formula & space group & case & functional & result & experimental value \\
\hline
GeBi2Te4 & R-3m, No. 166 & - & r²SCAN+rVV10 & lattice constant a 4.334 Å; c-axis length 42.08 Å & a = 4.318, c = 41.259 Å (trigonal, XRD) \\
3C-SiC & F-43m & In substituting for Si, 1 in 16 & DFT (PBEsol) & lattice constant a 4.398 Å; avg. dopant–NN distance (4 neighbors) 2.134 Å; change in average atomic volume 3.001 % & - \\
MgMnTe2 & P-4m2, No. 115 & - & DFT (PBE) & lattice constant a 4.520 Å; c-axis length 6.393 Å & - \\
GaN (gallium mononitride) & Cmc2_1, No. 36 & C substituting for N (CN), biaxial ε_∥ = -1.5% on (11-20), 25% C & DFT (PBEsol) & lattice constant a 3.244 Å; lattice parameter b 5.430 Å; c-axis length 5.108 Å; avg. dopant–NN distance (4 neighbors) 1.952 Å; change in average atomic volume 0.864 % & - \\
ZrWC & P3m1 & Hf substituting for Zr, 1 in 9 & DFT (PBE) & lattice constant a 3.140 Å; c-axis length 5.069 Å; avg. dopant–NN distance (3 neighbors) 2.274 Å; change in average atomic volume -0.241 % & - \\
BaSrTi2O6 (BST 50/50) & Pmm2, No. 25 & F substituting for O (FO) (site 2 of 4), x_F = 16.7% & DFT (PBEsol) & lattice constant a 4.007 Å; lattice parameter b 7.879 Å; c-axis length 3.938 Å; avg. dopant–NN distance (2 neighbors) 2.004 Å; change in average atomic volume 1.793 % & - \\
Ir6Pt & Immm, No. 71 & Co substituting for Pt (CoPt), x_Co = 25% & DFT (PBEsol) & lattice constant a 2.710 Å; lattice parameter b 3.827 Å; c-axis length 18.95 Å; avg. dopant–NN distance (12 neighbors) 2.688 Å; change in average atomic volume -1.031 % & - \\
In3AlN4 & P3m1 & - & DFT (PBEsol) & lattice constant a 3.425 Å; c-axis length 11.19 Å & - \\
orthorhombic molybdenum hemicarbide & - & - & DFT (PBE) & lattice constant a 4.747 Å; lattice parameter b 6.051 Å; c-axis length 5.215 Å; density ρ 9.041 g/cm³; average nearest-neighbour interatomic distance 2.100 Å; shortest interatomic distance 2.100 Å & a = 4.733, b = 6.029, c = 5.205 Å (orthorhombic beta phase, 300 K, Pbcn setting, powder XRD, on the paper's own axes), density 9.18 g/cm³ (orthorhombic, 298 K) \\
α-tin(II) oxide & - & - & PBE+D3(BJ) & lattice constant a 3.836 Å; c-axis length 4.745 Å; density ρ 6.406 g/cm³; average nearest-neighbour interatomic distance 2.241 Å; average layer-to-layer distance 4.745 Å & a = 3.81, c = 4.82 Å (B10 type), density 6.25 g/cm³ (tetragonal, PbO (red) type) \\
GaAl4N5 & Imm2 & C substituting for N (next to 2 Al and 2 Ga), 10% C & DFT (PBEsol) & lattice constant a 3.087 Å; lattice parameter b 15.66 Å; c-axis length 4.472 Å; avg. dopant–NN distance (4 neighbors) 1.967 Å; change in average atomic volume 1.482 % & - \\
ZrTi2N3 & C2/m, No. 12 & - & DFT (PBE) & lattice constant a 5.369 Å; lattice parameter b 9.300 Å; c-axis length 3.094 Å & - \\